Calculated properties

With band alignment in G0W0 (on r2SCAN's bands), we obtain for the (10-10) surface of AgAlO2 (P63/mmc) an IP (G0W0) of 6.51 eV and an EA (G0W0, most stable surface) of 3.52 eV. As measured, W (Im-3m) has a volume of 15.85 Å³/atom (298 K, diffraction). Calculations on alpha-W with r²SCAN yield a cell volume per atom of 15.9 Å3/atom.